HfTi2Se6 (hafnium titanium selenide), nanosheet, uniaxially strained in-plane by +2.4%, normal to a shortest lattice vector, remaining dimensions unchanged / DFT-PBE / calculated band gap: 0.00 eV
ordered W0.5Mo0.5S1.5Te0.5 (P3m1), (0001) in-plane biaxial strain of -3% / PBE+D3(BJ) / calculated band gap: 0.60 eV
ZrSi2N4 (Pm) / DFT-r2SCAN / calculated band gap: 2.47 eV
GaAl2P3 (gallium aluminum phosphide) (P3m1), in the unit cell of GaAl2As3 / PBE0@PBE / calculated band gap: 2.68 eV
Hf3Nb3Al2C4 (hafnium niobium aluminum carbide) (P-3m1), +1.5% uniaxial deformation along [0001], cell otherwise fixed / revPBE / calculated band gap: 0.00 eV
ordered BeZn0.5Cd1.5Se3 (P1) / HSE06@PBE / calculated band gap: 2.27 eV
Li2Ni3NbO8 (lithium nickel niobium oxide) (P6_3mc), (0001) in-plane biaxial strain of -1.5% / DFT-PBE / calculated band gap: 0.00 eV
ordered Ca0.5Sr0.5HfO3 (Pmm2) / HSE03 / calculated band gap: 5.06 eV
ordered Cd0.5Zn0.5Se (R3m) / vdW-DF-C09 / calculated band gap: 0.71 eV [lab value: Cd0.5Zn0.5Se (alloy, F-43m): band gap = 2.1 eV (experimental value quoted from Adachi's 2009 compilation)]
Mn-Ni compound MnNi (Amm2) / DFT-r2SCAN / calculated band gap: 0.00 eV [lab value: MnNi (L1_0, P4/mmm): band gap = 0 eV (a metal, no gap)]
Mg2CdCaSe4 (magnesium cadmium calcium selenide) (Cm) / HSE06@PBE / calculated band gap: 2.79 eV
Fe-Pt-Ni compound Fe2PtNi5 (Pmmm) / DFT-PBEsol / calculated band gap: 0.00 eV
ordered W0.5Mo0.5O3 (Pmm2), -1.5% axial strain in the [100] direction / HSE06@PBE / calculated band gap: 1.83 eV
BaCa2Sb2 (P-3m1), on the lattice of BaCa2Bi2 / GW (G0W0@PBE) / calculated band gap: 1.86 eV
ordered Cd0.5Mg0.5S0.5Se0.5 (P3m1), (0001) in-plane biaxial strain of +0.75% / HSE06@PBE / calculated band gap: 2.49 eV
HfZrS4 (C2/m) / HSE06@PBE / calculated band gap: 1.67 eV
ordered Rb0.5Li0.5TaO3 (Amm2) / PBE0@PBE / calculated band gap: 4.96 eV
ZnSiN2 (P3m1) / DFT-PBEsol / calculated band gap: 0.64 eV
Ba3In2O6 (I4/mmm), -1.2% uniaxial strain along [001] / DFT-HSE06 / calculated band gap: 2.27 eV [lab value: unstrained Ba3In2O6 (tetragonal, I4/mmm): band gap = 2.8 eV (powder)]
VSO5 (Pnma) / DFT-PBE / calculated band gap: 0.00 eV
Ta2O5 (C2/m), -0.5% biaxial strain in the (001) plane / HSE06@PBE / calculated band gap: 3.90 eV [lab value: unstrained Ta2O5 (phase not stated): band gap = 4.0 eV]
MnGaAlS4 (manganese gallium aluminum sulfide), nanosheet, in the unit cell of MnGaAlSe4 / DFT-PBE / calculated band gap: 0.00 eV
rutile MgF2 (P42/mnm), +1.6% uniaxial strain along [110] / GW (G0W0@PBE) / calculated band gap: 11.05 eV [lab value: unstrained MgF2 (P42/mnm): band gap = 12.4 eV (reflectance)]
Ca-Cu compound CaCu5 (P6/mmm), (0001) in-plane biaxial strain of +0.5% / DFT-PBEsol / calculated band gap: 0.00 eV
ordered In0.75Ga0.25Se0.5S0.5 (P3m1), pressure: 6 GPa / HSE06@PBE / calculated band gap: 1.55 eV
Cu-Bi compound Cu3Bi (Fm-3m) / PBE+D3(BJ) / calculated band gap: 0.00 eV
ordered Hg0.5Zn0.5S0.5Te0.5 (Pmm2), (001) in-plane biaxial strain of +1.6%, no out-of-plane cell relaxation / DFT-PBE / calculated band gap: 0.00 eV
InCrBr3 (indium chromium bromide) (P2_1/c) / rev-vdW-DF2 / calculated band gap: 0.29 eV
Li3CuF6 (lithium copper fluoride) (Pna2_1) / DFT-HSE06 / calculated band gap: 3.73 eV
Ni4GeS8 (F-43m) / DFT-HSE06 / calculated band gap: 0.00 eV
CoRh2O4 (Fd-3m) / DFT (LDA) / calculated band gap: 0.00 eV
GaY2N3 (gallium yttrium nitride) (P3m1) / DFT-PBEsol / calculated band gap: 0.54 eV